Simulation summary

At the BEEF-vdW level, Lu₂S₄Sc (space group Cm) (remark: doubtful: it includes the strain energy of another functional's geometry) shows a formation energy of -2.04 eV/atom.

According to r2SCAN+D4, Cu₂LaLuO₂Se₂ (space group P4mm) ((100) in-plane biaxial strain of +2%, no out-of-plane cell relaxation) has a calculated minimum vertical band gap of 1.306 eV.

According to r2SCAN+D3(BJ), tetragonal potassium azide (-3% [100] uniaxial strain) has an energy difference ΔE with respect to the unstrained lattice of 2.328 meV/atom and a uniaxial stress (tension positive) of -1.387 GPa.

According to DFT-PBEsol, Ca₂O₃Sr (space group P3̄m1) (6 GPa) has a lowest ω_opt(Γ) (< 0 if imaginary) of 130.4 cm^-1, a mean phonon thermal conductivity κph at a temperature of 300 K of 13.15 W m⁻¹ K⁻¹, a lattice contribution to the thermal conductivity normal to the c axis at 300 K of 14.18 W m⁻¹ K⁻¹, a c-axis phonon thermal conductivity κph at T = 300 K of 11.08 W m⁻¹ K⁻¹ and a mean κ_lat of the monoisotopic crystal at T = 300 K of 13.35 W m⁻¹ K⁻¹.

According to DFT-PBEsol, HgI₂O₂SnSr (space group Cm) has a formation energy of -1.39 eV/atom.

Experiment gives ScNbO4 (P2/c) an optical gap of 4.8 eV (from a fit with excitons, not a Tauc plot, at room temperature, by diffuse reflectance, on a powder). According to HISS, wolframite-type scandium orthoniobate (-2% [001] uniaxial strain) has a calculated minimum vertical band gap of 6.214 eV, an energy difference ΔE with respect to the unstrained lattice of 3.469 meV/atom and a uniaxial stress (tension positive) of -4.803 GPa.

According to PBEsol on HSE06 bands + SOC, BeZnSe2 (space group P-4m2) (remark: doubtful) has a hole mobility in the ab plane at 300 K of 137.7 cm2/V·s, a hole mobility along the c axis at 300 K of 103.7 cm2/V·s, a hole mobility along the stress direction at 300 K of 103.7 cm2/V·s and a 300 K mobility of holes averaged over directions perpendicular to the stress of 137.7 cm2/V·s.

According to WC, BeMgO₄Zn₂ (space group I4̄2m) has a calculated minimum vertical band gap of 2.114 eV.